compound & symmetry & case & theory & result & measured \\
\hline
Ge2 Hf1 Ti1 & #51 & +3.6% equibiaxial strain in (001) & PBEsol & longest distance from Ge to its first shell of neighbours 2.971 Å; strain normal to the (001) plane -5.623 % & - \\
Zn5Se2Te3 & I-4m2 & +3% uniaxial strain along [001] & r²SCAN & computed band gap 1.30 eV & - \\
Al1 N4 Sc2 Y1 & #119 & -0.75% equibiaxial strain in (001) & PET-OMat-S (machine-learned potential) & energy relative to the unstrained cell 1.566 meV/atom; mean in-plane stress, positive in tension -2.872 GPa & - \\
wurtzite CuCl & - & - & PBE+D3(BJ) & computed band gap 0.65 eV & CuCl (F-43m): band gap 3.4 eV \\